First-principles data

When Mo2Se3Te (alloy, P63/mmc) is measured, the optical gap is 1.42 eV (1 layer, photoluminescence peak). r²SCAN gives Mo2Se3Te [P3m1] (ε_[11-20] = +1.2%, uniaxial) a theoretical electronic band gap of 0.67 eV.